Calculated properties

G0W0 from r²SCAN run on orthorhombic GeSe, structure from r2SCAN with the rVV10 vdW correction finished: computed band gap = 1.53 eV [experiment: band gap = 1.0 eV (single crystal, optical absorption)]
B3LYP run on orthorhombic iron aluminum silicide Fe3Al2Si4 [Cmcm] finished: formation energy per atom = 0.04 eV per atom
optB86b-vdW run on cubic GdAl2 intermetallic [Fd-3m] finished: polycrystalline shear modulus G = 61.7 GPa, orientation-averaged Young's modulus = 146 GPa, polycrystalline Poisson's ratio ν = 0.187, C11 = 166 GPa, C12 = 33.8 GPa, C13 = 33.8 GPa [experiment: C11 = 161 GPa, C12 = 34.92 GPa (4 K, measured elastic constants)]
LAK run on hexagonal LaBr3 [P6_3/m] finished: unit-cell edge length a = 8.130 Å, c lattice constant = 4.582 Å [experiment: a = 7.97, c = 4.51 Å (Y(OH)3 type)]
r²SCAN+rVV10 run on zinc-blende BeS [F-43m] finished: volume per atom = 14.3 Å3/atom
PBE+D3 run on orthorhombic FeSi2 finished: spin moment per Fe atom = 0.00 μB
vdW-DF-cx run on CsNO3-II finished: formation energy per atom = -1.13 eV per atom [experiment: formation enthalpy = -118.11 kcal/mol (298 K)]
AM05 run on monoclinic CuO [C2/c] finished: spin moment per Cu atom = 0.00 μB [experiment: ordered moment = 0.65 μB (for Cu)]
BEEF-vdW, with its ensemble's spread run on B20 ReSi finished: formation energy per atom = -0.27 eV per atom [experiment: formation enthalpy = -52.7 kJ/mol, or -0.273 eV/atom (cubic, 298 K, uncertainty 20.9 kJ/mol)]
r²SCAN+D3 run on cubic SrF2 (remark: of the electrons alone, at long wavelengths) finished: n = 1.47, optical anisotropy Δn = 0.000 [experiment: refractive index = 1.4316 (n_infinity, electronic long-wavelength limit)]
SCAN run on CsDyCdSe3 [Cmcm] finished: unit-cell edge length a = 4.251 Å, b-axis lattice constant = 16.063 Å, c lattice constant = 11.087 Å [experiment: a = 4.242, b = 15.827, c = 11.083 Å (153 K, diffraction, on the paper's own axes)]
vdW-DF-cx run on monoclinic Li2MoO3(TeO3) [P2_1/c] finished: formation energy per atom = -1.88 eV per atom
MS2, Reuss's bound, as under hydrostatic pressure run on Cs2W3O9(TeO3) [P63] finished: bulk modulus B = 40 GPa
RPBE run on scheelite-type NaIO4 finished: unit-cell edge length a = 5.560 Å, c lattice constant = 13.127 Å [experiment: a = 5.34, c = 11.956 Å (scheelite, 303 K, X-ray powder diffraction)]
DFT-r2SCAN run on cubic magnesium sulfide MgS [F-43m] finished: formation energy per atom = -1.65 eV per atom [experiment: MgS (Fm-3m): formation enthalpy = -345 kJ/mol (298 K, thermochemical tables)]
DFT-PBE run on pyrophanite (MnTiO3) finished: formation energy per atom = -2.40 eV per atom [experiment: formation enthalpy = -1350.7 kJ/mol, or -2.7998 eV/atom (pyrophanite, 298 K)]
MS2 run on defect chalcopyrite HgIn2Te4 [I-4] finished: unit-cell edge length a = 6.282 Å, c lattice constant = 12.479 Å [experiment: a = 6.206 Å (tetragonal, chalcopyrite type)]
revPBE run on orthorhombic rhodium silicide Rh2Si [Pnma] finished: volume per atom = 13.6 Å3/atom
RPBE run on Heusler Rh2MnSn [Fm-3m] finished: volume per atom = 15.9 Å3/atom [experiment: volume = 15.27 Å³/atom (diffraction)]
DFT-PBEsol run on NaIn(TeO3)2 [Pbca] finished: formation energy per atom = -1.36 eV per atom
DFT-PBEsol run on tetragonal Heusler Rh2FeSn finished: unit-cell edge length a = 4.081 Å, c lattice constant = 7.013 Å [experiment: a = 4.15, c = 6.912 Å (tetragonally distorted Heusler, 293 K)]
r²SCAN+D3 run on monoclinic Ga2O3 finished: optical permittivity ε_opt = 3.76 [experiment: electronic permittivity = 3.7 (square of refractive index)]
revPBE run on Fe2CoGa [F-43m] finished: formation energy per atom = -0.13 eV per atom
r²SCAN+D4 run on alpha-Hf finished: volume per atom = 22.3 Å3/atom [experiment: volume = 22.38 Å³/atom (diffraction)]